Crystal & Symmetry & Case & Theory & Remark & IP [eV] & observed \\
\hline
rhombohedral ClHOTh & R$\bar{3}$m & 2D sheet, 1 layer & rVV10 & - & 8.06 & - \\
In7GaSe5S3 & - & sheet & EV93 & doubtful & 5.67 & - \\
Rb3Cd2Cl7 & I4/mmm & (001) surface, 13.1 Å film & DFT-HSE06 & - & 6.82 & - \\
Ge2STe & R3m & (11-20) surface, 8.0 Å film & optB86b-vdW & - & 4.93 & - \\
monoclinic F$_{4}$HgNa$_{2}$ & C2/m & (001) facet, 15.3 Å film & DFT-HSE06 & - & 7.81 & - \\
Pb3CdS4 & Imm2 & (100) surface, 6.1 Å film & DFT-PBEsol & - & 4.79 & - \\
trigonal GaGeInTe$_{3}$ & P3m1 & (11$\bar{2}$0) facet, 4.2 Å film & DFT-PBEsol & - & 5.02 & - \\
orthorhombic Ga$_{5}$PSb$_{4}$ & Imm2 & (100) facet, 8.5 Å film & DFT-r2SCAN & - & 4.90 & - \\
trigonal HfS$_{6}$Zr$_{2}$ & P$\bar{3}$1m & 2D sheet, 1 layer & rev-vdW-DF2 & - & 6.55 & - \\
cubic Ra$_{2}$Sn & Fm$\bar{3}$m & (111) facet, 9.8 Å film & SCAN+rVV10 & - & 2.23 & - \\
tetragonal Cd$_{4}$SSe$_{2}$Te & I$\bar{4}$2m & (100) facet, 6.1 Å film & DFT-HSE06 & - & 6.51 & - \\
GeS & P63mc & sheet, 3 layers & r2SCAN+rVV10 & doubtful & 6.37 & GeS (orthorhombic layered, Pnma): ionisation energy = 5.74 eV (XPS) \\
trigonal AlAs$_{2}$In & P3m1 & (11$\bar{2}$0) facet, 8.3 Å film & HLE16 & - & 6.49 & - \\
trigonal Al$_{2}$AsGa$_{2}$P$_{3}$ & P3m1 & (11$\bar{2}$0) facet, 3.9 Å film & r2SCAN+D4 & - & 6.03 & - \\
orthorhombic CKNS & - & (010) facet, 9.9 Å film & HSE06@PBE & - & 6.66 & - \\
HoSF & P4/nmm & (100) surface, 7.5 Å film & DFT-r2SCAN & doubtful: the cell isn't fully relaxed & 6.28 & - \\